rhombohedral LaGaO3 (R-3c); DFT-PBEsol; calculated bandgap energy: 3.69 eV [experimental value: LaGaO3 (Pnma): band gap = 4.4 eV]
Ti3SnBa2O9 (P4/mmm, no. 123); B3LYP; calculated bandgap energy: 2.88 eV
RbK2Cr8O17 (Cm); PBE+U; lattice parameter along the a axis: 15.54 Å; lattice constant b: 3.929 Å; c lattice constant: 11.77 Å; lattice parameter β (conventional cell): 94.60 deg
LiPtSi (F-43m, no. 216); DFT-PBEsol; electronic DOS in a window of about ±0.2 eV centered on the Fermi energy: 0.435 states/eV per atom; ⟨vF⟩: 8.396 10⁵ m/s